How well do first-principles methods describe MoAlB MAB phase?

Thermal expansion at 300 K. Calculations give 7 10⁻⁶/K with PBEsol, quasi-harmonic to first order, 7.237 10⁻⁶/K with PET-OMAD-S (machine-learned potential) and 6.725 10⁻⁶/K with DFT (PBEsol). Measurements give 9.5 10⁻⁶/K (polycrystal, 298 to 1573 K, push-rod dilatometry).

Shear modulus. Calculations give 141.4 GPa with PET-OMAD-S (machine-learned potential), 149 GPa with DFT (PBEsol), 157 GPa with r²SCAN+rVV10, 140.9 GPa with DFT (PBE) and 154.4 GPa with DFT (r2SCAN). Measurements give 151.2 GPa (layered orthorhombic MoAlB, ceramic, 300 K, resonant ultrasound spectroscopy).

Bulk modulus. Calculations give 211 GPa with DFT (PBE), 225 GPa with DFT (r2SCAN), 200.2 GPa with PET-OMAD-S (machine-learned potential), 220.9 GPa with DFT (PBEsol) and 228 GPa with r²SCAN+rVV10. Measurements give 232.9 GPa (layered orthorhombic MoAlB, ceramic, 300 K, resonant ultrasound spectroscopy).